Simulation summary

| formula | space group | case | method | atomic volume [Å3/atom] | expt. |
|---|---|---|---|---|---|
| rhombohedral TlScLi2 | R-3m | - | r²SCAN | 20.2 | - |
| Li2Pd3O7 | P-3c1 | - | r²SCAN | 11.3 | - |
| NaNb2O4 | Pnnm | - | PBE | 13.1 | - |
| triclinic Hf7O8N4 | P1 | - | PBE | 12.2 | - |
| orthorhombic TlZn4KSb4 | Pmc21 | - | r²SCAN | 27.1 | - |
| monoclinic KN3 | P2/m | - | r²SCAN | 17.0 | KN3 (I4/mcm): volume = 16.62 Å³/atom (diffraction) |
| tetragonal VYNaO4 | P-421m | - | HSE06 | 12.0 | - |
| orthorhombic CrFe2O6 | I212121 | - | PBE | 30.8 | - |
| chalcopyrite MgSiP2 | - | - | r2SCANh | 20.8 | volume = 20.65 Å³/atom (diffraction) |
| RbAg5Te3 | P4/mmm | - | r2SCAN+rVV10 | 25.6 | - |
| Li5ReO6 | C2/m | - | r2SCANh | 8.5 | volume = 8.70 Å³/atom (diffraction) |
| tetragonal CoLaSi | I41md | spin-restricted | r²SCAN | 20.1 | - |
| trigonal Ru3Ca2NaO9 | P-3c1 | - | r²SCAN | 11.3 | - |
| Al2MgO4 spinel | Fd-3m | - | r²SCAN | 9.4 | volume = 9.87 Å³/atom (diffraction) |
| cubic Co2Nb4C | Fd-3m | - | r²SCAN | 14.2 | - |
| trigonal TiUMnO6 | P312 | - | r2SCAN+U | 11.9 | - |
| monoclinic AuAgF9 | Cm | - | PBE | 18.6 | - |
| orthorhombic MnBr2 | Ibam | - | r2SCAN+U+rVV10 | 30.9 | - |
| triclinic KMg(CO3)(HCO3) | P1 | - | PBE0 | 13.2 | - |
| rhombohedral Al2Pt7La3 | R-3m | - | PBE | 19.4 | - |
| rhombohedral Nb2LiNa2O6 | R-3 | - | r²SCAN | 11.9 | - |
| rhombohedral CrCo3KS5 | R3m | - | r²SCAN | 18.9 | - |
| tetragonal VNbSr2O6 | I4/m | - | r2SCAN+U | 12.4 | - |
| PtAl2O4H | R-3m | - | PBE | 9.3 | - |